Calculated properties

Formula & Symmetry & Case & observed & Functional & Remark & Result \\
\hline
Ca3Dy2Ge3O12 & Ia-3d & - & - & HSE06 & 4f levels left out & calculated E$_{g}$ (direct) 5.16 eV \\
KMnS$_{2}$ & I$\bar{4}$m2, #119 & - & - & HSE06 & - & calculated band gap E$_{g}$ 0.00 eV \\
LiZn$_{2}$BS$_{4}$ & Pmc2$_{1}$, #26 & - & - & r²SCAN & - & net magnetization 0.00 μB/atom \\
AlCrO$_{3}$ & R$\bar{3}$, #148 & ion: Cu, by: interstitial, directions: 1 & - & HSE06 (on a learned potential's structures, which DFT didn't relax again where its forces were small, with any size correction from that potential's own relaxations, and in HSE06's lattice) & here with no correction for the supercell's size & lowest barrier to long-range interstitial Cu migration with the HSE06 hybrid functional 1.94 eV \\
monoclinic PbSm2ZrO7 & #13 & (10-1) facet & - & r²SCAN & may be polar & surface formation energy 1.05 J m-2 \\
ordered MgIn$_{2}$Se$_{0.5}$S$_{3.5}$ & P$\bar{1}$, #2 & - & - & r2SCAN+rVV10 & - & mean atomic volume 22.4 Å³ per atom \\
K2Sr2Mg5Ti2Sb6TeO30 & P3 & - & - & r2SCAN+rVV10 & - & calculated band gap E$_{g}$ 3.41 eV \\
Mn$_{5}$SiB$_{2}$ & I4/mcm, #140 & (213) surface plane & - & r²SCAN & - & surface formation energy 2.31 J m-2 \\
PbTi2O6 & P-31m & - & - & r2SCAN+rVV10 & - & formation energy from the elements -2.58 eV atom⁻¹ \\
BaMg$_{5}$Ge$_{3}$ & Pnma, #62 & - & - & HSE06 & - & calculated E$_{g}$ (direct) 0.24 eV; calculated SOC-corrected band gap 0.21 eV \\
HgAl$_{4}$ & P2$_{1}$/m, #11 & (001) surface plane & - & the study of adsorption in HSE06+D4 (starting from r2SCAN's structures) & - & HSE06+D4 adsorption energy of oxygen 2.66 eV \\
LuScCl$_{6}$ & R$\bar{3}$, #148 & (01$\bar{1}$2) surface plane & - & r²SCAN & - & energy of adsorption of CO using the density functional chosen for this attempt -0.61 eV \\
NaAuIn$_{3}$Bi & Cmcm, #63 & - & - & r²SCAN & - & crystal density 8.26 g/cm3; formation energy ΔE$_{cp}$ relative to the most competing phases 72 meV atom⁻¹; energy of cohesion 2.57 eV atom⁻¹; N(E$_{F}$) 0.39 per eV per atom \\
ordered Ga$_{0.5}$Al$_{1.5}$O$_{3}$ & I4$_{1}$/amd, #141 & - & Ga0.5Al1.5O3 (alloy, R-3c): band gap 7.88 eV (film, XPS energy-loss onset) & HSE06 & - & calculated band gap E$_{g}$ 4.95 eV \\
InAlO$_{3}$ & Pnma, #62 & - & - & r²SCAN & - & formation energy from the elements -2.56 eV atom⁻¹ \\
Mg$_{4}$NbRh$_{4}$Zn & Cmmm, #65 & (010) surface plane, sites: 2 & - & RPA, on RPBE's structures & - & ΔE$_{ads}$ of CO at the RPA level -0.18 eV \\
ZrNbGaGe$_{3}$ & C2, #5 & - & - & r²SCAN & - & formation energy from the elements -0.42 eV atom⁻¹ \\
MgCu$_{3}$ & R$\bar{3}$m, #166 & (01$\bar{1}$5) surface plane & - & r²SCAN & - & surface formation energy 1.39 J m-2 \\
CaY$_{6}$Mn$_{5}$O$_{18}$ & P1, #1 & - & - & r2SCAN+U & - & net magnetization 0.63 μB/atom \\
GaAlO3 & R-3 & - & - & DD-r2SCANH with spin-orbit coupling & - & energy by which the lowest direct gap exceeds the band gap with the DD-r2SCANH functional 0.12 eV \\
Ba$_{3}$ZnRuIrO$_{9}$ & P$\bar{3}$m1, #164 & - & - & r2SCAN+rVV10 & - & highest magnetic moment on any atom 1.38 μB; magnetization 0.00 T \\
CaAgAsS$_{3}$ & P2$_{1}$3, #198 & P$_\text{S}$ & - & the study of a defect (r2SCAN, along one configuration coordinate) & - & acceptor emission bandwidth at RT 0.40 eV; defect electron-phonon coupling strength (Huang-Rhys S) 14.7 \\
ThPd$_{2}$Si$_{2}$ & I4/mmm, #139 & - & - & r²SCAN & - & net magnetization 0.00 μB/atom \\
Nb$_{5}$Te$_{4}$ & I4/m, #87 & - & volume 21.63 Å³/atom (diffraction) & r²SCAN & - & mean atomic volume 22.2 Å³ per atom \\